Calculated properties

Within r²SCAN+rVV10, Cl4Zr (P2/c, no. 13) is found to have a theoretical bandgap energy of 3.92 eV. Within RPBE, GaTi2 (P63/mmc, no. 194) is found to have a volume per atom of 16.7 Å3/atom. Measurements on it find a volume of 16.15 Å³/atom (diffraction). Within PBE+U, rutile FeF2 (P42/mnm) is found to have a volume per atom of 12.9 Å3/atom. Experiment gives FeF2 (P42/mnm) a volume of 12.16 Å³/atom (diffraction). Within r²SCANh, ClO8Pb2Se2V (P21, no. 4) (based on the r2SCAN crystal structure) is found to have a theoretical bandgap energy of 2.29 eV. When ClO8Pb2Se2V (monoclinic) is measured, the band gap is 2.41 eV.